Calculated properties

Experiment gives HgTe (zinc blende, F-43m) a highest zone-centre phonon of 116 cm⁻¹ (film, 1.5 K, resonant Raman scattering). According to r²SCAN, cinnabar HgTe (P3_121) (remark: without LO-TO splitting) has a top zone-centre optical mode of 177 cm^-1.
According to PBEsol, for the best-conducting or the mean polarisation, Nb2Pd (Fmmm) (wavelength: 633, thickness: 10) has a lowest plasmon excitation energy (polarization-averaged or polarized along the best-conducting direction) of 12.26 eV.